First-principles data

With SevenNet-l3i5 (machine-learned potential), we obtain for CdZnSSe [Pmm2] ((010) plane strained biaxially by +2%, remaining dimensions unchanged) a strain energy of 7.369 meV/atom and an average in-plane stress (σ$_{xx}$ + σ$_{yy}$)/2 (tensile > 0) of 2.279 GPa.
Experiment gives RbBr (Fm-3m) a volume of 40.65 Å³/atom (diffraction). Calculations on B2 rubidium bromide with SevenNet-l3i5+D3(BJ) (machine-learned potential) yield an average volume per atom of 34.8 Å3/atom.